Calculated properties

hybrid DFT (HSE06) run on Sr2Au2GeSi (space group P4mm) finished: mean density of states in a window of roughly ±0.2 eV centred on E_F = 0.465 states/eV per atom
optPBE-vdW run on CsNaOsO₄ (cesium sodium osmium oxide) (space group I4̄) finished: formation energy per atom = -1.50 eV atom⁻¹
AM05 run on TaAu (space group P4/nmm) finished: mean density of states in a window of roughly ±0.2 eV centred on E_F = 0.779 states/eV per atom, average Fermi velocity = 5.085 10⁵ m/s
DFT-PBEsol run on SrSnV₂O₈ (strontium tin vanadium oxide) (space group P3̄m1) finished: softest optical mode frequency at q = 0 (negative if unstable) = -53.83 cm-1, mean electronic dielectric constant ε_∞ = 3.690, n_avg (long-wavelength limit, mean over directions) = 1.921, birefringence Δn (n_e − n_o) = -0.074
DFT-PBEsol run on In₂Al₂PAs₃ (space group P4̄m2) finished: modulus of rigidity (Hill average) = 34.07 GPa, Hill Young's modulus E_H = 87.31 GPa, elastic stiffness coefficient c11 = 119.6 GPa, elastic stiffness coefficient c12 = 29.32 GPa, elastic stiffness coefficient c13 = 51.46 GPa
HSEsol run on HfCuIn (space group P63mc) finished: mean density of states in a window of roughly ±0.2 eV centred on E_F = 0.179 states/eV per atom
DFT (r2SCAN) run on K₂InGaH₄ (potassium indium gallium hydride) (space group Amm2) finished: formation energy per atom = -0.26 eV atom⁻¹
DFT (r2SCAN) run on CrCoSe₂ (chromium cobalt selenide) (space group P3̄1m) (remark: doubtful; without LO-TO splitting) finished: highest phonon wavenumber at q = 0 (without LO–TO splitting) = 235 cm-1
PET-OMAD-S (machine-learned potential) run on MgScCu₂ intermetallic (space group Fm3̄m) finished: formation energy per atom = -0.21 eV atom⁻¹
DFT-PBEsol run on AuCuIn4 (space group P4/mmm), +0.5% biaxial strain in the (110) plane (remark: without LO-TO splitting) finished: highest phonon wavenumber at q = 0 (without LO–TO splitting) = 165 cm-1
DFT-PBEsol run on Al₅InAs₆ (aluminum indium arsenide) (space group P3̄1m), -3% uniaxial strain along [1-100] finished: cell volume per atom = 18.7 Å³ per atom
rVV10 run on Ti2Mo2S5Te3 (space group P3m1) finished: bulk modulus K = 42 GPa
MGGAC run on Ba₂YTaO₆ (barium yttrium tantalum oxide) (space group C2/m) (remark: doubtful) finished: reciprocal of the direction-averaged inverse hole effective mass = 3.506 m0
DFT-PBEsol run on Cu₃Al intermetallic (space group I4/mmm), on the lattice of Co3Al finished: mean density of states in a window of roughly ±0.2 eV centred on E_F = 0.251 states/eV per atom, average Fermi velocity = 12.06 10⁵ m/s
PET-OMAD-S+D3(BJ) (machine-learned potential) run on KIrS₂ (potassium iridium sulfide) (space group R3m), +3% uniaxial strain along [0001] finished: softest optical mode frequency at q = 0 (negative if unstable) = 109.2 cm-1
r2SCAN+D4 run on Li₅NBr₂ (space group Immm), at 12 GPa finished: ε(0) = 6.2
r2SCAN+D4 run on Ba4P2IBr (space group P2/m) finished: calculated electronic band gap = 1.47 eV
WC run on BaRhZn₂ intermetallic (space group R3̄m) finished: mean density of states in a window of roughly ±0.2 eV centred on E_F = 0.527 states/eV per atom
DFT (r2SCAN) run on In2AlNAs2 (space group P3m1) finished: unit cell dimension a = 3.945 Å, c-axis length = 9.798 Å, density = 5.288 g/cm^3, average distance from each atom to its closest neighbor = 2.326 Å
evGW0@PBEsol run on bulk Janus 3R-MoSSe, -1.5% biaxial strain in the (0001) plane finished: calculated E_g (direct) = 2.189 eV
DFT-PBEsol run on CuAlSe2 (space group P63/mmc) finished: calculated electronic band gap = 0.86 eV [measured: CuAlSe2 (I-42d): band gap = 2.67 eV (295 K)]
DFT-PBEsol run on TiMoCAs (space group P-6m2) finished: elastic stiffness coefficient c33 = 351.7 GPa, elastic stiffness coefficient c44 = 148.3 GPa, Poisson's ratio (Hill) = 0.267, longitudinal wave speed c_L in a polycrystal = 7.119 km s⁻¹, shear sound speed (polycrystalline) = 4.016 km s⁻¹, Debye temperature Θ_D from the average sound velocity = 567.7 K
hybrid DFT (HSE06) run on Ga₄Al₂Sb₃As₃ (space group P4̄m2) (remark: doubtful: it includes the strain energy of another functional's geometry) finished: formation energy per atom = -0.36 eV atom⁻¹
HSE12s run on AuPbAs (gold lead arsenide) (space group P3m1) finished: calculated electronic band gap = 0.00 eV
PET-OMat-S (machine-learned potential) run on RhNi3Al4 (space group Im-3m) finished: formation energy per atom = -0.73 eV atom⁻¹
PBEsol+SOC run on CaAsH (space group P21/m) finished: formation energy per atom = -0.71 eV atom⁻¹
MS2 run on MnRuSn₄ intermetallic (space group I422) (remark: doubtful: it includes the strain energy of another functional's geometry) finished: mixing enthalpy with respect to I4/mcm MnSn₂ and I4/mcm RuSn₂ = -51.90 meV/atom
DD-RSH-CAM run on tetragonal KNbO₃, -3% uniaxial strain along [001] finished: calculated electronic band gap = 3.85 eV
B3LYP run on Mg3BeSTe3 (space group R3m) finished: calculated E_g (direct) = 3.142 eV, modulus of rigidity (Hill average) = 21.02 GPa, Hill Young's modulus E_H = 54.27 GPa, elastic stiffness coefficient c11 = 75.86 GPa, elastic stiffness coefficient c12 = 32.05 GPa, elastic stiffness coefficient c13 = 23.53 GPa
DFT (r2SCAN) run on InAlBP₃ (space group Cm) finished: reciprocal of the direction-averaged inverse hole effective mass = 0.293 m0, modulus of rigidity (Hill average) = 59.59 GPa, Hill Young's modulus E_H = 148.2 GPa, Poisson's ratio (Hill) = 0.244, Vickers hardness H_V from an empirical formula = 8.999 GPa
SevenNet-0 (machine-learned potential) run on LuTaP₂ (lutetium tantalum phosphide) (space group P6₃/mmc) finished: modulus of rigidity (Hill average) = 21.62 GPa, Hill Young's modulus E_H = 61.20 GPa, elastic stiffness coefficient c11 = 142.4 GPa, elastic stiffness coefficient c12 = 122.5 GPa, elastic stiffness coefficient c13 = 112.9 GPa, elastic stiffness coefficient c33 = 122.8 GPa
WC run on Ti₂TaZn intermetallic (space group P4/mmm) (remark: doubtful: it includes the strain energy of another functional's geometry) finished: formation energy per atom = -0.12 eV atom⁻¹